compound; symmetry; case; lab value; method; remark; calculated energy band gap [eV]
MgZn2O3; Cc; -; MgZn2O3 (alloy, P63mc): band gap = 3.99 eV (film, optical transmission); DFT-PBEsol; -; 1.45
BaScAuTe₃(110) surface; Cmcm; d_slab = 8.3 Å; -; DFT-PBEsol; -; 0.91
Rb₂WF₄Cl₂; C2/m; -; -; r2SCAN+SOC; doubtful: the gap is so narrow that the bands may be crossed or inverted; 0.12
Ga5P2As2Sb; Cm; -; -; DFT-r2SCAN; -; 0.95